Computed values

Q: What does SOGGA give for Ti3MoSi4 (Pmmm) (-3% biaxial strain in the (001) plane)?
A: The volume is 13.6 Å³/atom.

Task: estimate the r²SCAN+D3(BJ) result for Br8C10 (P2_1/c, no. 14) (remark: doubtful: it relaxed to a cell whose proportions differ from the given one's by over 8%).
Answer: volume 21.1 Å³/atom
In the lab, Br8C10 (Pbcn) shows a volume of 20.44 Å³/atom (100 K, diffraction).

Task: estimate the PET-OMat-S+D3(BJ) (machine-learned potential) result for 1T-CCl2Sc2 (P-3m1, no. 164).
Answer: volume 17.8 Å³/atom

Q: What does r²SCAN+D3(BJ) give for anatase TiO2 (I41/amd)?
A: The volume is 11.4 Å³/atom.
Experiment gives it a volume of 11.36 Å³/atom (diffraction).

Q: What does SCAN give for Mg3OSi (Pm-3m, no. 221)?
A: The volume is 14.4 Å³/atom.

Q: What does r²SCAN give for GeRhSc (P-62m, no. 189) (ε_[11-20] = +1.6%, uniaxial)?
A: The volume is 16.5 Å³/atom.

Task: estimate the BEEF-vdW result for Ti2RuGe2 (P4/mbm).
Answer: volume 15.7 Å³/atom

Q: What does r²SCAN give for MgSbTe2Cl (C2/m)?
A: The volume is 31.2 Å³/atom.